compound & space group & method & remark & magnetic moment per atom [μ_B/atom] & experiment \\
\hline
LiNdS$_{2}$ & R$\bar{3}$m & DFT (r2SCAN) & 4f moments left out & 0.00 & - \\
Li8ON2 & R-3m & hybrid DFT (HSE06) & - & 0.00 & - \\
Y2RhIr4AlB2 & P4/mbm & DFT (r2SCAN) & - & 0.00 & - \\
Y$_{2}$Co$_{2}$H$_{9}$ & C2/m & DFT (r2SCAN) & - & 0.00 & - \\
KTiTaO$_{5}$ & P2$_{1}$/m & r2SCAN+U & - & 0.00 & - \\
LaFeI$_{5}$Br & P1 & r2SCAN+U+rVV10 & - & 0.00 & - \\
NiCoO$_{2}$(OH)$_{2}$ & P1 & r2SCAN+U+rVV10 & - & 0.12 & - \\
AgCrSe$_{2}$ & R$\bar{3}$m & r2SCAN+rVV10 & - & 0.00 & AgCrSe2 (hexagonal delafossite-type, polar R3m): saturation moment per atom 0.7 μB (single crystal, in a saturating field, pulsed-field magnetization) \\
HfNiIr2 & Cmcm & DFT (r2SCAN) & - & 0.00 & - \\
WReB$_{8}$ & P$\bar{6}$m2 & DFT (r2SCAN) & - & 0.00 & - \\
V$_{4}$SnTe & I4mm & DFT (r2SCAN) & - & 0.00 & - \\
Li2MnTeO6 & Pnn2 & DFT-PBE & - & 0.00 & - \\
RbFeTiO$_{4}$ & P321 & r2SCAN+U & - & 0.00 & - \\
CaSnGeF$_{6}$ & Cc & DFT-PBE & - & 0.00 & - \\
TlCrO$_{2}$ & R$\bar{3}$m & DFT (r2SCAN) & - & 0.70 & - \\
Ruddlesden-Popper Sr$_{3}$Cr$_{2}$O$_{7}$ & - & DFT (r2SCAN) & - & 0.00 & - \\